tetragonal U3Al2Si3 (No. 108) by DFT (r2SCAN) → average Bader charge of U 1.19 e, average Bader charge of Al 0.72 e, average Bader charge of Si -1.67 e
rhombohedral ordered YTe0.75S0.25 (No. 166) by r²SCAN+rVV10 → unscreened Drude plasma frequency ħω_p 2.76 eV, smallest principal Drude plasma energy ħω_p 2.07 eV, ħω of the lowest plasmon 16.29 eV, negative of the ratio of the real to the imaginary part of the permittivity at 633 nm 0.88, total solar absorptance of an opaque surface 45 %, VLT (10 nm film) 72 %
RbCu2Br2Cl (Cmcm) by r²SCAN+rVV10 → number of 3p electrons per chlorine atom in filled states 5.6, Cl 3p-band center vs. VBM (occupied states) -4.62 eV
tetragonal Cu4PdS4 (No. 121) by DFT (r2SCAN) → imaginary part of the interband dielectric function at 3 eV 4.3, imaginary part of the interband dielectric function at 5 eV 4.9
monoclinic Bi2O3 by hybrid DFT (HSE06) → computed direct band gap 3.59 eV, computed energy gap including spin-orbit interaction 3.08 eV, computed direct band gap with SOC 3.24 eV [expt.: optical gap 2.79 eV (at an unstated temperature, by diffuse reflectance, on a powder of microrods); Bi2O3 (β, tetragonal, P-421c): band gap 2.58 eV]
monoclinic PtAu2Zn8 (No. 12) by DFT (r2SCAN) → mean atomic volume 15.8 A^3/atom
orthorhombic Sr2Co5B4 (No. 69) by DFT (r2SCAN) → mean-field critical temperature 11 K, paramagnetic Curie–Weiss temperature -16 K, spin-wave bandwidth 71 meV
orthorhombic Rb2TaI2Br4 (No. 69) by r²SCAN+rVV10 → magnitude of CQ(Ta) 1081 MHz, highest NQR transition frequency for Ta 220 MHz, main component Vzz of the EFG tensor at I 28.0 ×10²¹ V/m², quadrupole asymmetry parameter for iodine 0.24, magnitude of CQ(I) 466 MHz, highest NQR transition frequency for I 138 MHz
orthorhombic Sr4CrTaO8 (No. 65) by r²SCAN+U → elastic stiffness C11 245 GPa, elastic stiffness C12 77.7 GPa, elastic stiffness C13 92.6 GPa, elastic stiffness C22 253 GPa, elastic stiffness C23 76.9 GPa, elastic stiffness C33 242 GPa
ScTaFe2 (Fm-3m) by DFT (r2SCAN) → computed bandgap energy 0.00 eV
rhombohedral LuAlO3 (No. 167) by r²SCAN + SOC → magnitude of the valence-band spin splitting 0.00 meV, valence-band spin-splitting coefficient α 0.00 eV Å, SOC-induced conduction-band spin splitting 0.00 meV, spin-splitting strength α in the conduction band 0.00 eV Å
monoclinic Fr6I2Cl3 (No. 12) by r²SCAN+rVV10 → total magnetic moment per atom 0.08 μ_B/atom